Computed values

crystal, space group, system, functional, remark, ionization potential [eV], lab value
ordered In₀.₂₅Ga₀.₇₅As₀.₅Sb₀.₅, No. 156, "(112̄0) surface, 6.4 Å film", GGA-PBEsol, -, 4.91, -
Al3PAs2, P3m1, "(11-20) surface, 10.0 Å film", GGA-PBE, -, 5.43, -
hafnium(IV) silicate (HfSiO₄), No. 65, "(010) surface, 6.5 Å film", GGA-PBEsol, -, 7.36, -
ordered In₀.₅Al₀.₅P₀.₅Sb₀.₅, No. 156, "(112̄0) surface, 8.5 Å film", GGA-PBE, -, 4.86, -
ordered W₀.₅Mo₀.₅Te₂, No. 12, "ultrathin sheet, 2 layers", DFT-LDA, -, 4.92, -
SSe₅W₃, -, ultrathin sheet, rev-vdW-DF2, doubtful, 5.51, -
ordered Hf₀.₅Ti₀.₅O₂, -, "film with its surfaces parallel to the (100) planes, about 8 Å thick, with S for the outermost O", HSE, -, 8.22, -
monoclinic hafnium(IV) oxide, No. 14, "(001) surface, 10.5 Å film", GGA-PBE, -, 7.18, -
GeTe₃W, -, ultrathin sheet, GGA-PBEsol, -, 4.38, -
aluminium thiophosphate (AlPS₄), No. 82, "(100) surface, 11.1 Å film", r²SCAN, -, 6.76, -
ordered Hf₀.₅Zr₀.₅O₂, No. 11, "(010) surface, 7.1 Å film", r2SCAN+rVV10, -, 6.11, -
Sb₂SnTe₄, No. 166, "ultrathin sheet, 1 layer", GGA-PBEsol, -, 4.91, -
SnSi3, Fmm2, "(010) surface, 19.3 Å film, hydrogen-capped", rSCAN, -, 4.46, -
GeBi2Te4, R-3m, "sheet, 1 layer", HSE, -, 5.61, -
CdAs2O6, P-31m, "(11-20) surface, 9.8 Å film", GGA-PBE, -, 7.46, -
magnesium germanium nitride (MgGeN₂), No. 156, "(112̄0) surface, 8.1 Å film", HSE, -, 5.73, -
AlTaO4, I41md, "(110) surface, 6.9 Å film", HSE06@PBE, -, 9.17, -
vanadium trichloride (VCl₃), -, ultrathin sheet, HSE, -, 7.88, -
wurtzite InAs, P63mc, "(10-10) surface, 3.8 Å film", RPBE, -, 4.87, InAs (F-43m): ionisation energy = 5.31 eV (photothreshold)
InGaSSe, R3m, "sheet, 3 layers", HSE06@PBE, doubtful, 6.52, -
HfTiGe2Te8, Cm, "sheet, 1 layer", optB88-vdW, -, 4.88, -
cubic strontium difluoride, -, "(110) surface, 14.3 Å film", GGA-PBEsol, -, 6.50, "SrF2 (Fm-3m): ionisation energy = 10.96 eV (printed as work function, counted from valence band top)"
ordered Zr₀.₅Ti₀.₅PCl, No. 6, "ultrathin sheet, 3 layers", r2SCAN+rVV10, doubtful, 6.72, -
O₂SZn₃, No. 36, "(110) surface, 5.1 Å film", rev-vdW-DF2, -, 6.43, -
ordered GeS₀.₅Se₀.₅, No. 11, "ultrathin sheet, 1 layer", rev-vdW-DF2, -, 4.80, "GeS0.5Se0.5 (alloy, Pnma): ionisation energy = 5.6 eV (XPS)"
corundum-type In2O3, R-3c, "(0001) surface, 7.3 Å film", GGA-PBE, -, 6.71, In2O3 (Ia-3): ionisation energy = 8.15 eV
ordered Mg₀.₅Zn₀.₅O, No. 156, "(112̄0) surface, 6.5 Å film", BLYP, -, 5.56, -
ordered Si₀.₅Ge₀.₅, No. 62, "(001) surface, 3.4 Å film, hydrogen-capped", HSEsol, -, 5.30, -
HfSnS2Se2, Pm, "sheet, 2 layers", HSE, doubtful, 6.22, -
ordered CdS₀.₅Se₀.₂₅Te₀.₂₅, No. 8, "(010) surface, 10.7 Å film", r²SCAN, -, 5.88, -
ordered Zr₀.₅Ti₀.₅O₂, No. 119, "(100) surface, 9.7 Å film", GGA-PBE, -, 6.45, -
AlGaSeS, -, sheet, SCAN, doubtful, 6.27, -